crystal; symmetry; system; method; remark; result; observed
Zr₃TiO; Pm-3m; -; DFT-r2SCAN; -; formation energy -1.19 eV/atom; -
TiRu; Pm-3m; on the lattice of TiCo; DFT-PBEsol; -; "density of states within about 0.2 eV of the Fermi level 0.262 states/eV per atom; mean Fermi velocity 7.764 10⁵ m/s"; -
Ti₃Co₅; Cmmm; +1% uniaxial strain along [001]; PBEsol+DMFT; -; "largest lasting moment of a d shell in the paramagnet 0.350 μB; largest instantaneous moment of a d shell 1.615 μB; mass enhancement of the quasiparticles 1.526"; -
MgCdSc₃Ag; I4/mmm; +2% biaxial strain in the (110) plane, other dimensions held; DFT-PBEsol; -; "density of states within about 0.4 eV of the Fermi level 1.050 states/eV per atom; energy relative to the unstrained cell 7.759 meV/atom; mean in-plane stress, positive in tension 2.816 GPa"; -
C₄H₅BrN₂O; P-1; at 1 GPa; DFT (LDA); -; volume 9.5 Å³/atom; C4H5BrN2O (P-1) at ambient pressure: volume 11.53 Å³/atom (293 K, diffraction)
La₄SbS₇; P-4m2; on the lattice of La4AsS7; HISS; -; calculated band gap 0.00 eV; -
Sc₃InAl₂N₆; Amm2; -; DFT-PBEsol; -; formation energy -1.35 eV/atom; -
Zn₄HgSeTe₄; P1; +2.4% biaxial strain in the (001) plane; DFT-PBEsol; -; "hole mass (harmonic mean over directions) 0.114 m_e; energy relative to the unstrained cell 7.288 meV/atom; mean in-plane stress, positive in tension 1.761 GPa"; -
Fe₃Ir₂PdNi₆; Pmm2; +1.2% biaxial strain in the (001) plane; DFT-PBEsol; -; "longest distance from Ni to its first shell of neighbours 2.627 Å; strain normal to the (001) plane -1.361 %"; -
Mn₂CuSnS₄; I-42m; on the lattice of Mn2AgSnS4; DFT-PBEsol; -; "density of states within about 0.2 eV of the Fermi level 0.509 states/eV per atom; largest spin moment on one atom 3.818 μB"; -
PoPBr; P3m1; -; rev-vdW-DF2; without LO-TO splitting; highest zone-center phonon 293 cm-1; -
cubic Laves phase ZrFe₂; -; -; MS2; -; "density of states within about 0.2 eV of the Fermi level 0.645 states/eV per atom; spin polarisation near the Fermi level -4.03 %; largest spin moment on one atom 2.086 μB"; ordered moment 2.11 μB (for Fe, leaving out a diffuse negative magnetisation, at 4.2 K, by polarised neutron diffraction, on a single crystal)
MnInAl₂; I4/mmm; -; HSE12s; doubtful; volume 18.9 Å³/atom; -
Zr5Te4; I4/m; -0.8% biaxial strain in the (001) plane; DFT-r2SCAN; -; strain normal to the (001) plane 0.619 %; -
ZrNb2WS8; P3m1; -; r²SCAN+D3(BJ); -; formation energy -1.24 eV/atom; -
Zr₄MoN₄; I4/m; +1.5% biaxial strain in the (001) plane; DFT-r2SCAN; -; volume 13.1 Å³/atom; -